First-principles data

According to r²SCAN, Sc5Rh2In4 (space group Pbam) has a magnetization M of 0.0 μB/atom.

According to r²SCAN, NaGa(SO4)2 (space group C2/m) has an E$_f$ of -1.7 eV per atom.

At the r²SCAN+rVV10 level, Ti3Ag7Ga2 (space group P4/mmm) shows a charge-current spin polarization P$_j$ (majority spin positive) of 0.0 %, a root mean square Fermi velocity of 5.14 10⁵ m/s, a ħω_p (minimum over directions) of 2.34 eV, a ρλ product of 13.4 10⁻¹⁶ Ω m², a ρ$_{0λ}$ along the optimal transport axis of 9.8 10⁻¹⁶ Ω m² and a resistivity times electron mean free path along the axis where the product is largest of 51.7 10⁻¹⁶ Ω m².

According to PBEsol, orthorhombic In1 Mg2 Sr2 (space group Immm) (wavelength: 350, thickness: 10) has a color coordinate b* of 2, a chroma C* of 2, a solar absorptivity of a planar surface of 34 %, a light transmittance τ$_v$ of a layer of thickness 10 nm under daylight illumination of 36 %, a photon-energy span of the hyperbolic band of 0.00 eV and a difference in reflectivity between polarization directions at a wavelength of 350 nm of 8 points.

According to r²SCAN+rVV10, Sr3H3I2Br (space group Pmm2) has a pressure coefficient of the mean refractive index of 31.63 10⁻³ per GPa, a largest stress-optical coefficient of 14.18 per TPa, a maximum acousto-optic figure of merit M$_2$ for longitudinal waves of 64.2 10⁻¹⁵ s³/kg and a largest Brillouin scattering figure of merit n⁷p²/ρv of 402.6 10⁻⁹ m² s/kg.

At the r²SCAN level, Sr2Hg (space group I4/mmm) shows a V/N of 39 Å^3/atom.

According to r²SCAN+rVV10, Cs2LiSbS4 (space group I-42m) (remark: without LO-TO splitting) has an ω$_{max}$(Γ) of 377 cm⁻¹.

At the PBEsol level, tetragonal thorium dicarbide (space group I4/mmm) shows a V/N of 15 Å^3/atom. As measured, ThC2 (C2/c) has a volume of 14.69 Å³/atom (diffraction).